Within GGA-PBE, the (110) surface plane of orthorhombic tridymite (silica) in C2221 (4.4 Å film) is found to have a ⟨d_NN⟩ of 1.648 angstrom, a film thickness t from the outermost nuclear positions of 2.289 angstrom and a minimum interatomic distance of 1.629 angstrom. Within GGA-PBEsol, Pb2SeTe (11-20) in R-3m (6.7 Å film) is found to have a ⟨d_NN⟩ of 3.014 angstrom, a film thickness t from the outermost nuclear positions of 4.507 angstrom and a minimum interatomic distance of 2.954 angstrom. VW (010) in Cmmm (8.8 Å film) was studied in GGA-PBE, where its calculated bandgap equals 0.00 eV. An isolated sheet of O4S2Sn3 was studied in r2SCAN+D3(BJ), where its ionisation energy equals 7.83 eV. Within TPSS, a Si atom occupying a P lattice site (Si_P) (site 1 of 2) in AgMnPO4 (silver manganese phosphate) in P-1 (1 in 4) is found to have a cell spin magnetic moment of 19 μB and a highest spin moment of any atom of 4.427 μB. Within PBE+D3(BJ), a neutral interstitial Li atom (Li_i) in In2P2Sr in P63/mmc (30-atom cell, from the pure elements) (remark: doubtful: it includes the strain energy of another functional's geometry) is found to have a formation energy E_f of -0.07 eV. Within optB88-vdW, an isolated sheet of 3R-molybdenum disulfide (2 layers) (remark: doubtful) is found to have an ionisation energy of 5.63 eV. When MoS2 (2H monolayer, P63/mmc) is measured, the ionisation energy is 6.02 eV (monolayer, UPS). Zn substituting for Al (next to 4 P) in In5Al2P6As in Imm2 (1 in 4) was studied in GGA-PBE, where its a-axis lattice constant equals 4.130 angstrom, its unit-cell parameter b equals 4.146 angstrom, its unit cell dimension c equals 41.03 angstrom, its mean dopant–neighbour distance over the 4 closest atoms equals 2.433 angstrom and its atomic volume change ΔΩ/Ω_0 equals -0.091 %.